Within PBEsol, Ba3O2S (I4/mmm) is found to have a cell parameter a of 4.196 Å, a unit-cell parameter c of 17.38 Å, a crystal density of 5.168 g/cm^3 and an average nearest-neighbor distance ⟨d_NN⟩ of 2.723 Å.

Within r2SCAN, orthorhombic Ge2VZr (#65) (P = 5 GPa) is found to have a cell parameter a of 3.675 Å, a cell parameter along the b axis of 4.658 Å, a unit-cell parameter c of 7.498 Å, a crystal density of 7.438 g/cm^3, an average nearest-neighbor distance ⟨d_NN⟩ of 2.569 Å and an average distance from the V site to its 4 nearest neighbors of 2.511 Å.

Within PBE+U, orthorhombic CaCr4O8Sr (#71) is found to have a cell parameter a of 3.896 Å, a cell parameter along the b axis of 8.167 Å and a unit-cell parameter c of 11.92 Å.

orthorhombic MoRu3 (#44) was studied in PBEsol, where its cell parameter a equals 2.718 Å, its cell parameter along the b axis equals 8.607 Å, its unit-cell parameter c equals 4.706 Å, its crystal density equals 12.04 g/cm^3, its average nearest-neighbor distance ⟨d_NN⟩ equals 2.645 Å and its smallest first-neighbour distance of ruthenium equals 2.642 Å.

Within PBE, Ni (Fm-3m) is found to have a cell parameter a of 3.520 Å, a crystal density of 8.942 g/cm^3 and an average nearest-neighbor distance ⟨d_NN⟩ of 2.489 Å. As measured, it has a = 3.524 Å (face-centered cubic, 300 K) and a density of 8.8 g/cm³ (fcc, 298 K).

calcite-type FeBO3 (R-3c) was studied in PBE, where its cell parameter a equals 4.660 Å, its unit-cell parameter c equals 14.62 Å, its crystal density equals 4.153 g/cm^3 and its average nearest-neighbor distance ⟨d_NN⟩ equals 1.519 Å. As measured, it has a = 4.626, c = 14.493 Å (rhombohedral calcite structure, single crystal) and a density of 4.28 g/cm³ (trigonal, 298 K, X-ray density).

Within r2SCAN, rhombohedral Fe3Y (#166) is found to have a cell parameter a of 5.193 Å, a unit-cell parameter c of 24.36 Å, a crystal density of 6.736 g/cm^3, an average nearest-neighbor distance ⟨d_NN⟩ of 2.602 Å, a smallest first-neighbour distance of yttrium of 2.998 Å and a largest Y–ligand distance in the first coordination shell of 3.463 Å. As measured, it has a = 5.133, c = 24.6 Å (PuNi3 type).

orthorhombic Au2CdLiPt4 (#47) ((001)-plane biaxial strain: +1.2%) was studied in LDA, where its cell parameter a equals 2.807 Å, its cell parameter along the b axis equals 5.576 Å, its unit-cell parameter c equals 7.894 Å, its crystal density equals 17.39 g/cm^3, its average nearest-neighbor distance ⟨d_NN⟩ equals 2.744 Å and its smallest first-neighbour distance of platinum equals 2.715 Å.

Within r²SCAN+D3(BJ), trigonal Hf4S2Se8Ti (#156) is found to have a cell parameter a of 3.690 Å, a unit-cell parameter c of 30.51 Å, a crystal density of 6.729 g/cm^3 and an average nearest-neighbor distance ⟨d_NN⟩ of 2.619 Å.

cubic CuNiPdSn (#216) was studied in PBEsol, where its cell parameter a equals 6.097 Å, its crystal density equals 10.18 g/cm^3, its average nearest-neighbor distance ⟨d_NN⟩ equals 2.640 Å, its smallest first-neighbour distance of tin equals 2.640 Å and its largest Sn–ligand distance in the first coordination shell equals 2.640 Å.

Within LDA, Ge3Si3C2 (P3m1) is found to have a cell parameter a of 3.645 Å, a unit-cell parameter c of 11.84 Å, a crystal density of 3.975 g/cm^3 and an average nearest-neighbor distance ⟨d_NN⟩ of 2.125 Å.

Hf2ZrTiN4 (P2/m) was studied in PBEsol, where its cell parameter a equals 5.446 Å, its cell parameter along the b axis equals 3.151 Å, its unit-cell parameter c equals 5.451 Å, its crystal density equals 10.40 g/cm^3, its average nearest-neighbor distance ⟨d_NN⟩ equals 2.213 Å and its lattice parameter β (conventional cell) equals 109.5 °.

tetragonal NaO2STa (#123) ((110)-plane biaxial strain: +1%) was studied in LDA, where its cell parameter a equals 3.904 Å, its unit-cell parameter c equals 4.963 Å, its crystal density equals 5.883 g/cm^3, its average nearest-neighbor distance ⟨d_NN⟩ equals 2.215 Å, its smallest first-neighbour distance of sodium equals 2.738 Å and its largest Na–ligand distance in the first coordination shell equals 2.784 Å.

Within PBE, rhombohedral C2TaW (#166) is found to have a cell parameter a of 3.135 Å, a unit-cell parameter c of 15.31 Å, a crystal density of 14.87 g/cm^3 and an average nearest-neighbor distance ⟨d_NN⟩ of 2.209 Å.

Within PBE+D3(BJ), rhombohedral S2Se4Sn3 (#146) (P = 1 GPa) is found to have a cell parameter a of 6.526 Å, a unit-cell parameter c of 17.45 Å, a crystal density of 5.700 g/cm^3, an average nearest-neighbor distance ⟨d_NN⟩ of 2.647 Å, a smallest first-neighbour distance of sulfur of 2.604 Å and a largest S–ligand distance in the first coordination shell of 2.608 Å.

monoclinic Fe2SSe (#11) (uniaxial strain ∥ [100]: -1%) was studied in PBE, where its cell parameter a equals 5.981 Å, its cell parameter along the b axis equals 3.295 Å, its unit-cell parameter c equals 6.608 Å, its crystal density equals 6.034 g/cm^3, its average nearest-neighbor distance ⟨d_NN⟩ equals 2.330 Å and its smallest first-neighbour distance of iron equals 2.261 Å.

Within PBE, rhombohedral Fe6Ta7 (#166) (spin-unpolarized) is found to have a cell parameter a of 4.979 Å, a unit-cell parameter c of 26.27 Å, a crystal density of 14.15 g/cm^3 and an average nearest-neighbor distance ⟨d_NN⟩ of 2.558 Å.

Within PBEsol, monoclinic Pd3Pt5Si8 (#6) (P = 3 GPa) is found to have a cell parameter a of 5.531 Å, a cell parameter along the b axis of 3.542 Å, a unit-cell parameter c of 11.88 Å, a crystal density of 10.84 g/cm^3, an average nearest-neighbor distance ⟨d_NN⟩ of 2.419 Å and a smallest first-neighbour distance of palladium of 2.414 Å.

monoclinic Fe2Ni2Pt (#8) ((001)-plane biaxial strain: +3%) was studied in PBEsol, where its cell parameter a equals 8.676 Å, its cell parameter along the b axis equals 2.682 Å, its unit-cell parameter c equals 6.282 Å, its crystal density equals 11.70 g/cm^3, its average nearest-neighbor distance ⟨d_NN⟩ equals 2.475 Å and its smallest first-neighbour distance of nickel equals 2.434 Å.

cubic Ga12Mg5Mn12 (#217) was studied in PBE, where its cell parameter a equals 9.623 Å.

cubic stannic sulfide (#227) was studied in PBE, where its cell parameter a equals 10.54 Å, its crystal density equals 4.144 g/cm^3, its average nearest-neighbor distance ⟨d_NN⟩ equals 2.602 Å, its smallest first-neighbour distance of tin equals 2.602 Å and its largest Sn–ligand distance in the first coordination shell equals 2.602 Å. Experimentally, SnS2 (P-3m1) has a density of 4.5 g/cm³ (288 to 298 K).

tetragonal CNTi2 (#123) (P = 8 GPa) was studied in PBEsol, where its cell parameter a equals 2.976 Å, its unit-cell parameter c equals 4.213 Å, its crystal density equals 5.418 g/cm^3, its average nearest-neighbor distance ⟨d_NN⟩ equals 2.104 Å, its smallest first-neighbour distance of nitrogen equals 2.104 Å and its largest N–ligand distance in the first coordination shell equals 2.107 Å.

trigonal Co2Mn2O9V2 (#165) was studied in PBE+U, where its cell parameter a equals 5.165 Å and its unit-cell parameter c equals 14.00 Å.

Within PBE+U, orthorhombic CoF6Hg2 (#58) is found to have a cell parameter a of 5.161 Å, a cell parameter along the b axis of 5.173 Å and a unit-cell parameter c of 10.53 Å.